SevenNet-0 (machine-learned potential) predicts that MgAl<sub>2</sub>O<sub>4</sub> (R3m, No. 160) has a volume of 9.7 Å³ per atom. Experiment gives MgAl2O4 (Fd-3m) a volume of 9.42 Å³/atom (diffraction). PET-OMat-S+D3(BJ) (machine-learned potential) predicts that Hf<sub>2</sub>ZrS<sub>4</sub>Se<sub>2</sub> (Cm, No. 8) has a volume of 22.6 Å³ per atom. DFT-PBEsol predicts that BaBiO<sub>3</sub> (P-1, No. 2) has a volume of 16.4 Å³ per atom. In experiments on BaBiO3 (C2/m), the volume is 16.51 Å³/atom (diffraction). SevenNet-0 (machine-learned potential) gives Ca<sub>2</sub>Ag<sub>2</sub>CuNi<sub>7</sub> (Pm, No. 6) a volume of 14.4 Å³ per atom. TPSS predicts that Ca<sub>4</sub>GeS<sub>5</sub> (I4, No. 79) has a volume of 22.8 Å³ per atom. DFT (r2SCAN) predicts that AgCuIn<sub>2</sub>Te<sub>4</sub> (I-42m, No. 121) has a volume of 32.1 Å³ per atom. DFT (r2SCAN) gives BaSrMn2F12 (R-3m) a volume of 13.0 Å³ per atom. PET-OMat-S+D3(BJ) (machine-learned potential) predicts that Cu<sub>4</sub>In<sub>4</sub>Te<sub>3</sub>SeS<sub>4</sub> (P1, No. 1) has a volume of 24.4 Å³ per atom.